compound & space group & system & measured & functional & remark & result \\
\hline
CdBa₂As₂ & Ibam & - & - & HSE06 & - & distance from cadmium to the furthest atom in its first coordination sphere 2.763 Å \\
Nb6AlSn & Pm-3 & - & - & mBEEF & - & heat of formation -0.23 eV atom⁻¹ \\
V2CrMn & P4/mmm & - & - & RPA@r2SCAN & - & heat of formation -0.21 eV atom⁻¹ \\
BiBr₃ & P2₁/c & [010] axis strained by +1%, remaining dimensions unchanged & - & rev-vdW-DF2 & doubtful & direction-averaged hole mass mh (harmonic mean) 2.788 mₑ \\
TlY₂RbSe₄ & P6̄m2 & - & - & PBEsol & - & electron effective mass 0.65 mₑ \\
AlIn₅As₂P₄ & P1 & - & - & PBEsol & - & volume 25.2 Å^3/atom \\
Be4FeSn & F-43m & - & - & PET-OMat-S (machine-learned potential) & - & bulk modulus 149 GPa \\
CH5NS2 & Pc & at 4 GPa & - & HSEsol & - & theoretical Eg^dir 2.194 eV \\
Ba4RuAu & C2/m & - & - & HSE06 & - & volume 45.5 Å^3/atom \\
Rh₈RuOs & P2/m & (100) in-plane biaxial strain of -3% & - & r²SCAN & doubtful & strain energy 54.93 meV/atom \\
KO₂I & C2/c & - & - & PBEsol & - & electron effective mass 0.96 mₑ \\
LaFCl₂ & P6₃/mmc & - & - & SevenNet-l3i5+D3(BJ) (machine-learned potential) & - & volume 23.9 Å^3/atom \\
AlNaSSe & R3m & - & - & r²SCAN & doubtful & direction-averaged hole mass mh (harmonic mean) 0.521 mₑ \\
Pd₂Sr₂SiGe₅ & Amm2 & - & - & MACE-MPA-0 (machine-learned potential) & - & heat of formation -0.55 eV atom⁻¹ \\
C₁₆H₆F₄N₂O₂ & P2₁/c & at p = 2 GPa & C16H6F4N2O2 (P21/c): a = 12.708, b = 4.634, c = 11.596 Å (single crystal, 100 K, synchrotron single-crystal X-ray diffraction, on the paper's own axes) & r2SCAN+D3(BJ) & doubtful: two programs disagree under rVV10 & length of lattice vector b 4.470 Å \\
anticotunnite Mg₂Si & - & - & Mg2Si (Fm-3m): band gap 0.77 eV (extrapolated to 0 K) & HSEsol & - & theoretical energy gap 0.00 eV \\
Fe₂BaSe₄ & I4/m & (001) in-plane biaxial strain of +1.5% & unstrained Fe2BaSe4 (I4/m): a = 8.015, c = 5.494 Å (295 K, powder X-ray diffraction) & PBEsol & not the ground state & lattice parameter a 7.880 Å; lattice constant c 5.149 Å; density 5.868 g/cm³; mean nearest-neighbour distance 2.416 Å; minimum first-shell distance around Se 2.251 Å; distance from selenium to the furthest atom in its first coordination sphere 2.251 Å \\
ZnMg₄SSe₄ & P1 & -1% axial strain in the [001] direction & - & HSE06 & - & volume 24.8 Å^3/atom \\
NaScTe2 & R-3m & - & - & r²SCAN & - & heat of formation -1.42 eV atom⁻¹ \\
BaZnO2 & P3121 & +2% uniaxial strain along [0001], other dimensions held & - & HSE06 & - & theoretical energy gap 3.84 eV \\
TaO₂ & I4₁/a & applied [110]–[001] shear of +3% & - & PBEsol & - & lowest zone-center optical phonon frequency (negative if imaginary) 47.75 cm-1 \\
ZnPb₃S₂Se₂ & R3m & - & - & mBEEF & doubtful: it includes the strain energy of another functional's geometry & heat of formation -0.45 eV atom⁻¹ \\
Ga₄AlNP₄ & R3m & - & - & PBEsol & - & heat of formation -0.39 eV atom⁻¹ \\
Mn₂BaGe₂ & I4/mmm & ↑↓↑↓ spin stacking of (001) planes & - & rVV10 & - & magnetization M 0.00 μ_B/atom \\
Pd₉HfSi₂ & P4/mmm & - & - & PET-MAD-S 1.6 (machine-learned potential) & - & bulk modulus 172 GPa \\
C₃H₅N₉ & P1̄ & (001) in-plane biaxial strain of -3% & - & GW (G0W0@HSE06) & - & theoretical Eg^dir 6.885 eV \\
Mn2CoS2O4 & Cm & +0.8% uniaxial strain along [010] & - & HISS & - & maximum site-projected spin moment 2.985 Bohr magnetons \\
BaIrRh2In4 & R-3m & +1.5% biaxial strain in the (11-20) plane & - & PBEsol & - & DOS near EF (about ±0.2 eV) 0.534 states/eV per atom; strain energy 4.105 meV/atom; half-trace of the in-plane stress tensor (compression negative) 1.908 GPa \\
BaCF & C2/m & - & - & HSE06 & - & electron effective mass 0.86 mₑ \\
Mo₆PbC₃Ge₄ & R3m & - & - & PET-MAD-S 1.6 (machine-learned potential) & - & heat of formation 0.62 eV atom⁻¹ \\
Au₄AgCu₃Hf₄Mg₄ & P4̄3m & at the lattice parameters of Mg₄Hf₄Cu₃AgZn₄ & - & r²SCAN & - & mean nearest-neighbour distance 2.763 Å; mean Au-site bond distance (CN = 8) 2.786 Å \\
ZnTe & P6₃/mmc & - & ZnTe (F-43m): volume 28.22 Å³/atom (diffraction) & LDA & - & volume 27.4 Å^3/atom \\